First-principles data

Compound; Space group; System; Functional; Remark; Result; experimental value
GaAlTe₃; Imma; -; PET-OMat-S (machine-learned potential); -; enthalpy of formation -0.17 eV/atom; -
CoNiGeSi; Pmm2; -3% (100) biaxial strain; rev-vdW-DF2; doubtful: it relaxed to a cell whose proportions differ from the given one's by over 8%; mean atomic volume 12.1 Å^3/atom; -
Ge₃Si₃N₈; R3; under +3% shear between [0001] and [112̄0]; HSE06@PBE; -; computed Eg 4.53 eV; -
WMo2S6; Cm; +1.5% uniaxial strain along [010]; DFT (LDA); -; computed smallest direct gap 1.148 eV; -
titanium orthosilicate; P2; -; rigid-ion Morse (force field); -; mean atomic volume 15.5 Å^3/atom; -
theta-aluminum oxide; -; +1.6% (001) biaxial strain; DFT-PBEsol; -; mean atomic volume 9.7 Å^3/atom; unstrained Al2O3 (C2/m): volume 9.37 Å³/atom (diffraction)
Pb₂TiSnO₆; P4/mmm; -; MACE-MPA-0 (machine-learned potential); without LO-TO splitting; top zone-centre optical mode 704 cm⁻¹; -
B1 zirconium carbide; -; -; AM05; -; "second-order elastic constant C44 155.4 GPa; Poisson's ratio (Voigt–Reuss–Hill average) 0.208; longitudinal sound speed in the polycrystalline material 8.299 km s⁻¹; isotropic aggregate VS 5.037 km s⁻¹; elastic Debye temperature θD 710.3 K"; C44 159.3 GPa (rock salt, single crystal), Poisson's ratio 0.19 (cubic), longitudinal speed of sound 8.24 km/s (298 K), Debye temperature 649 K (calorimetric, per gram-atom of alloy, low-temperature heat capacity)